First-principles data

Task: estimate the r2SCAN result for Mg2Si [Pnma] (at 300 K) (remark: metallic, and in good metals electrons carry most of the heat; the lattice part leaves out scattering by electrons, so may be too high).
Answer: electronic thermal conductivity LσT at 300 K (Wiedemann–Franz) 12 W/m·K, lattice thermal conductivity κ<sub>L</sub> in the a direction 2.2 W/m·K, lattice thermal conductivity along [010] 2.0 W/m·K and c-axis phonon thermal conductivity k<sub>ph</sub> 2.4 W/m·K
Experiment gives Mg2Si (Fm-3m) a thermal conductivity of 8.2 W/(m K) (300 K) and a thermal conductivity of 8.75 W/(m K) (300 K, total thermal conductivity).

Q: What does r2SCAN with spin–orbit coupling give for Hf3ZrS8 [R-3m] (remark: The undoped crystal's own electrons and holes change the coefficient by 10 μV/K or more up to 10¹⁸ per cm³ at 900 K, and the second set's often at heavier doping and lower temperature too. Those values hang on the gap, and on giving electrons and holes the same relaxation time. r2SCAN usually makes a gap too narrow. HSE06 gives these bands a gap of 1.69 eV)?
A: The intrinsic σ/τ along the a axis at 600 K is 0.00012 ×10¹⁸ per Ω m s, the intrinsic σ/τ along the a axis at 900 K is 0.011 ×10¹⁸ per Ω m s, the intrinsic electrical conductivity in the c direction divided by the relaxation time at 600 K is 0.00014 ×10¹⁸ per Ω m s and the intrinsic electrical conductivity in the c direction divided by the relaxation time at 900 K is 0.011 ×10¹⁸ per Ω m s.